Computed values

| Compound | Symmetry | System | Theory | Remark | Net magnetic moment [μB per atom] | measured |
|---|---|---|---|---|---|---|
| FeMnSi4W2 | Pmc21 | 2/2 SL | r²SCAN+rVV10 | - | 0.4 | - |
| cobalt chloride (CoCl2) | - | sheet, bilayer, one layer rotated by 180°, Cl over deeper-lying Cl | rev-vdW-DF2 | - | 1.0 | - |
| RhNiCu | P3m1 | - | PBEsol | - | 0.3 | - |
| Heusler Co2MnSb | Fm-3m | - | PBEsol | - | 1.5 | - |
| O3PV | - | sheet, 2L, θ = 180°, O atop O | LDA | doubtful: the cells may be in different spin or electronic states, so their differences needn't come from the stated change | 0.0 | - |
| BaMnO6SrW | F-43m | 1/1 SL | PBEsol | - | 0.5 | - |
| Hf2N6NbVZr2 | P3m1 | 2/2 SL | PBE | - | 0.0 | - |
| cobalt dioxide (CoO2) | - | sheet, two monolayers in the same orientation, oxygen above oxygen | r²SCAN+D3(BJ) | - | 0.3 | - |
| CoNiPd | P3m1 | - | SCAN | - | 1.0 | - |
| Fe2CoAu | Pmmm | - | PBE | - | 1.8 | - |
| NiOS | - | sheet, 180°-twisted bilayer, O-on-S stacking | LDA | - | 0.1 | - |
| MoNbSSeTe2 | P3m1 | 2/2 SL | rev-vdW-DF2 | - | 0.0 | - |
| rock-salt chromium nitride | Fm-3m | - | r2SCAN | not the ground state | 1.5 | - |
| ZrTiCr2N4 | P4/mmm | 1 + 1 superlattice | LDA | - | 0.7 | - |
| vanadium ditelluride (VTe2) | - | sheet, two monolayers in the same orientation, tellurium above tellurium | WC | - | 0.3 | - |
| FeCoPdNi | R3m | - | r2SCAN | - | 1.5 | Fe0.25Co0.25Ni0.25Pd0.25 (alloy, Fm-3m): saturation moment per atom 1.458 μB (50 K, isothermal magnetization curve) |
| Mn2S2SeTe | P2/m | 2/2 SL | LDA (VWN) | - | 0.9 | - |
| SeTeV | - | sheet, bilayer, parallel stacking, Se above a hollow site | vdW-DF | - | 0.3 | - |
| rutile vanadium dioxide | P42/mnm | - | LDA | - | 0.3 | - |
| MnPtPdNi | Pmmm | - | PBEsol | - | 1.1 | - |
| face-centered cubic cobalt | - | - | PBE | - | 1.7 | saturation moment per atom 1.7 μB (fcc, bulk phase value) |
| CoNiPtCu3 | P3m1 | 1 + 1 superlattice | r2SCAN | - | 0.4 | - |
| Mn3Fe3Sn2 | P-6m2 | - | PBEsol | - | 1.4 | - |
| MnPtSeTe | Pma2 | 2/2 SL | r2SCAN | - | 0.9 | - |